Experiment gives FeBaSi4O10 (P4/ncc) a volume of 14.19 Å³/atom (diffraction).
Task: estimate the r2SCAN meta-GGA result for FeBaSi4O10 in P4/ncc.
Answer: volume 14.4 Å³/atom

In the lab, CsCl (Pm-3m) shows a = 4.11 Å (CsCl type).
Task: estimate the HSEsol result for B2 CsCl.
Answer: lattice constant a 4.073 Å

Experimentally, Mg (P63/mmc) has a shear modulus of 16.2 GPa (polycrystal, drawn, annealed), a Young's modulus of 44.8 GPa (hcp), a Poisson's ratio of 0.29 (polycrystal, 295 K), a C11 of 59.3 GPa (hexagonal, single crystal, 298 K), a C12 of 25.7 GPa (hexagonal, single crystal, 298 K) and a C13 of 21.4 GPa (single crystal).
Q: What does optB88-vdW give for hcp Mg?
A: The isotropic shear modulus is 16.7 GPa, the isotropic Young's modulus is 43.2 GPa, the isotropic Poisson's ratio is 0.293, the elastic constant C11 is 59.1 GPa, the elastic constant C12 is 26.2 GPa and the elastic constant C13 is 21.5 GPa.

As measured, Cr2HgS4 (Fd-3m) has an optical gap of 1.4 eV (optical absorption edge).
Task: estimate the HSE06 hybrid DFT result for spinel Cr2HgS4 (r2SCAN-optimized structure).
Answer: calculated band gap 1.02 eV

When MnTlCl3 (phase not stated) is measured, the ordered moment is 4.7 μB (for Mn, 77 K).
Q: What does r2SCAN+D4 give for cubic perovskite MnTlCl3?
A: The spin moment of Mn is 4.36 μB.

In the lab, GaRu (Pm-3m) shows a volume of 13.64 Å³/atom (diffraction).
Task: estimate the PBE0 result for B2 GaRu.
Answer: volume 13.4 Å³/atom

Experimentally, Al2FeO4 (Fd-3m) has a C11 of 266 GPa (hercynite, spinel, single crystal, 298 K), a C12 of 182.5 GPa (hercynite, spinel, single crystal, 298 K) and a C44 of 133.5 GPa (single crystal, MHz ultrasonics).
Task: estimate the r2SCAN+U result for hercynite (Al2FeO4) (remark: in the listed cell's axes, as a mean over any domains of the calculated I4_1/amd structure).
Answer: elastic constant C11 276 GPa, elastic constant C12 171 GPa, elastic constant C13 171 GPa, elastic constant C33 276 GPa, elastic constant C44 123 GPa and elastic constant C66 123 GPa

Q: What does PBE+U give for rock-salt VO (remark: in its own antiferromagnetic order)?
A: The net magnetic moment is 0.00 μB/atom.